Computed values

Compound & Symmetry & Case & lab value & Functional & Remark & Result \\
\hline
tetragonal AlRuTaTi & P4mm & lattice fixed to that of TiTaRuCo & - & PBEsol & - & density of states within about 0.2 eV of the Fermi level 1.044 states/eV per atom; mean Fermi velocity 1.879 10⁵ m/s \\
tetragonal Cd$_{5}$S$_{2}$SeTe$_{2}$ & I$\bar{4}$m2 & - & - & Stillinger-Weber (force field) & - & volume 28.8 Å³/atom \\
tetragonal Ni$_{2}$Al$_{3}$ & P4/mmm & - & - & PBE & doubtful & density of states within about 0.2 eV of the Fermi level 0.427 states/eV per atom \\
monoclinic FeRuS$_{4}$ & P2/m & - & - & LDA & - & elastic Debye temperature 652.4 K \\
MgHgZnO3 & P3m1 & - & - & PBE & doubtful: it includes the strain energy of another functional's geometry & formation energy -1.36 eV/atom \\
trigonal ZnNiMg$_{4}$Ge$_{2}$ & P$\bar{3}$m1 & - & - & PBE & - & net magnetic moment 0.00 μB/atom \\
PbSi2Ge3 & C2221 & - & - & PBE & - & energy relative to the C222 order -18.14 meV/atom \\
antifluorite cuprous selenide & - & - & Debye temperature 235 K (α) & PW91 & - & longitudinal speed of sound in a polycrystal 3.949 km/s; transverse speed of sound in a polycrystal 1.099 km/s; elastic Debye temperature 145.3 K \\
GeSSe & - & sheet & - & HSE06 & doubtful & electron affinity 5.79 eV \\
monoclinic TaMnO$_{2}$S$_{2}$ & Pm & 8 GPa & - & PW91 & doubtful & volume 14.4 Å³/atom \\
hexagonal Mo$_{3}$WS$_{8}$ & P$\bar{6}$m2 & - & - & PBE+D3(BJ) & - & mean electron effective mass 0.59 m_e \\
Ge$_{2}$SSe & - & atomically thin sheet, isotropic in-plane strain of +1.2% & - & PBE & - & ionization energy 4.84 eV \\
ScGaO3 & Pnma & - & - & PBEsol0 & - & computed band gap 6.40 eV \\
fcc nickel & - & alternating spin-up and spin-down (001) planes & - & optB88-vdW & doubtful & density of states within about 0.4 eV of the Fermi level 2.102 states/eV per atom \\
monoclinic SnGeSi$_{4}$N$_{8}$ & Pm & - & - & PET-MAD-S 1.6 (machine-learned potential) & - & shear modulus (Hill average) 77.17 GPa; Young's modulus (Hill average) 206.3 GPa; Poisson's ratio (Hill average) 0.337; Vickers hardness (empirical estimate) 11.65 GPa; longitudinal speed of sound in a polycrystal 8.620 km/s; transverse speed of sound in a polycrystal 4.279 km/s \\
rhombohedral TiWCSi & R3m & - & - & PBEsol & doubtful: it includes the strain energy of another functional's geometry & formation energy -0.41 eV/atom \\
SrRuO3 & I4/mcm & +1% biaxial strain in the (001) plane & unstrained SrRuO3 (orthorhombic, Pnma): density 6.484 g/cm³ & PBEsol & - & lattice constant a 5.536 Å; lattice constant c 7.839 Å; density 6.543 g/cm³; mean distance to the nearest neighbour 2.086 Å; shortest distance from O to its first shell of neighbours 1.960 Å; longest distance from O to its first shell of neighbours 1.988 Å \\
hexagonal Mo$_{7}$WN$_{8}$ & P$\bar{6}$m2 & -1% uniaxial deformation along [1$\bar{1}$00] & - & PBEsol & doubtful: the average over energy may be far from the value at the Fermi level itself, and can even change the other way & density of states within about 0.4 eV of the Fermi level 0.391 states/eV per atom \\
monoclinic TiHfSe$_{2}$Te$_{2}$ & P2/m & - & - & MACE-MPA-0 (machine-learned potential) & - & volume 28.4 Å³/atom \\
trigonal MoPtSeTe$_{3}$ & P3m1 & - & - & rev-vdW-DF2 & - & volume 24.3 Å³/atom \\
Pb3Au2O5F2 & I4/mmm & - & - & r2SCAN & - & computed band gap 0.00 eV \\
tetragonal AlGaCu$_{2}$Se$_{4}$ & I$\bar{4}$ & - & - & LDA & - & mean electron effective mass 0.06 m_e \\
trigonal GaCaGeH & P3m1 & - & a = 4.151, c = 4.8 Å (diffraction) & PBE & doubtful & lattice constant c 4.816 Å; mean distance to the nearest neighbour 2.125 Å \\
tetragonal Cd$_{4}$SeTe$_{3}$ & P$\bar{4}$m2 & lattice fixed to that of Hg$_{4}$SeTe$_{3}$ & - & PBEsol & - & elastic constant C13 34.57 GPa; elastic constant C33 50.69 GPa; elastic constant C44 20.07 GPa; Poisson's ratio (Hill average) 0.340; longitudinal speed of sound in a polycrystal 3.249 km/s; transverse speed of sound in a polycrystal 1.600 km/s \\